{"compound": "Ba2H3I", "space_group": "P-3m1, no. 164", "method": "r2SCAN+rVV10", "cell volume per atom [A^3/atom]": 23.2}
{"compound": "příbramite (copper antimony diselenide)", "space_group": "Pnma, no. 62", "method": "HSE06+D3", "cell volume per atom [A^3/atom]": 22.7}
{"compound": "HfRe", "space_group": "Fd-3m", "method": "r2SCAN meta-GGA", "cell volume per atom [A^3/atom]": 17.1}
{"compound": "Sn2O3 (tin sesquioxide)", "space_group": "Pmn2_1, no. 31", "method": "DFT-LDA", "cell volume per atom [A^3/atom]": 14.6}
{"compound": "Rb3LuP2", "space_group": "Ibam, no. 72", "method": "r2SCAN+rVV10", "cell volume per atom [A^3/atom]": 35.5}
{"compound": "MgHgPO4", "space_group": "P-1", "method": "r2SCAN meta-GGA", "cell volume per atom [A^3/atom]": 13.7}
{"compound": "LaIrP", "space_group": "P6_3/mmc, no. 194", "method": "r2SCAN meta-GGA", "cell volume per atom [A^3/atom]": 20.8}
{"compound": "Gd2Ni3B6", "space_group": "Cmmm, no. 65", "method": "r2SCAN meta-GGA", "cell volume per atom [A^3/atom]": 10.7}
{"compound": "Zr(TeO3)2", "space_group": "P2_1, no. 4", "method": "r2SCAN meta-GGA", "cell volume per atom [A^3/atom]": 16.4}
{"compound": "LiGaPo2", "space_group": "I-42d, no. 122", "method": "r2SCAN+rVV10", "cell volume per atom [A^3/atom]": 32.4}
{"compound": "PdPtCd2", "space_group": "P4/mmm", "method": "r2SCAN meta-GGA", "cell volume per atom [A^3/atom]": 16.9}
{"compound": "Ga2BO3(BO3)", "space_group": "P1", "experiment": "Ga2BO3(BO3) (R-3c): volume = 8.53 Å³/atom (100 K, diffraction)", "method": "r2SCAN meta-GGA", "cell volume per atom [A^3/atom]": 13.8}
{"compound": "RbIn4Br5", "space_group": "R-3m", "method": "r2SCAN+rVV10", "cell volume per atom [A^3/atom]": 36.2}
{"compound": "Hg2SnSe4", "space_group": "I-4", "experiment": "volume = 27.55 Å³/atom (diffraction)", "method": "optB86b-vdW", "cell volume per atom [A^3/atom]": 28.4}
{"compound": "Li4La3Cu", "space_group": "P4/mmm, no. 123", "method": "r2SCAN meta-GGA", "cell volume per atom [A^3/atom]": 24.4}
{"compound": "SnWO4 (tin tungstate)", "space_group": "I4_1/a, no. 88", "experiment": "SnWO4 (Pnna): volume = 13.65 Å³/atom (diffraction)", "method": "HSE06 hybrid DFT", "cell volume per atom [A^3/atom]": 14.6}
{"compound": "LuSc(BO3)2", "space_group": "P21/c", "method": "r2SCAN meta-GGA", "cell volume per atom [A^3/atom]": 10.6}
{"compound": "KHgBi", "space_group": "P6_3/mmc, no. 194", "method": "r2SCAN+rVV10", "cell volume per atom [A^3/atom]": 35.6}
{"compound": "Zn4InGaO7", "space_group": "P6_3/mmc, no. 194", "method": "r2SCAN+rVV10", "cell volume per atom [A^3/atom]": 11.7}
{"compound": "SrB2S4", "space_group": "I422", "experiment": "SrB2S4 (R-3): volume = 21.93 Å³/atom (diffraction)", "method": "r2SCAN+rVV10", "cell volume per atom [A^3/atom]": 19.2}
{"compound": "SbAsO4", "space_group": "I4_1, no. 80", "experiment": "SbAsO4 (P21/m): volume = 14.65 Å³/atom (diffraction)", "method": "r2SCAN meta-GGA", "cell volume per atom [A^3/atom]": 12.9}
{"compound": "RbCu4S3", "space_group": "P4/mmm", "method": "r2SCAN meta-GGA", "cell volume per atom [A^3/atom]": 18.0}
{"compound": "H2O (water)", "space_group": "Cmc2_1, no. 36", "experiment": "volume = 10.72 Å³/atom (diffraction)", "method": "r2SCAN meta-GGA", "cell volume per atom [A^3/atom]": 10.1}
{"compound": "SrMg3Hg", "space_group": "P4/nmm, no. 129", "method": "DFT (PBEsol)", "cell volume per atom [A^3/atom]": 26.1}
{"compound": "Hf3Tc3GaGe2", "space_group": "P-62m, no. 189", "method": "r2SCAN meta-GGA", "cell volume per atom [A^3/atom]": 16.4}
{"compound": "ThRuBi", "space_group": "F-43m, no. 216", "method": "DFT (PBEsol)", "cell volume per atom [A^3/atom]": 25.2}
{"compound": "LiBeN", "space_group": "P2_1/c, no. 14", "experiment": "volume = 8.58 Å³/atom (diffraction)", "method": "r2SCAN meta-GGA", "cell volume per atom [A^3/atom]": 7.9}
{"compound": "NaSr4", "space_group": "P63/mmc", "method": "r2SCAN meta-GGA", "cell volume per atom [A^3/atom]": 53.9}
{"compound": "KMgRhF6", "space_group": "P312, no. 149", "method": "rev-vdW-DF2", "cell volume per atom [A^3/atom]": 15.5}
{"compound": "Ge7Sb2Se10", "space_group": "R-3m, no. 166", "method": "rev-vdW-DF2", "cell volume per atom [A^3/atom]": 25.2}
{"compound": "Tc6RuRh", "space_group": "P3m1, no. 156", "method": "r2SCAN meta-GGA", "cell volume per atom [A^3/atom]": 14.0}
{"compound": "ThGeTe", "space_group": "I4/mmm, no. 139", "method": "r2SCAN meta-GGA", "cell volume per atom [A^3/atom]": 27.5}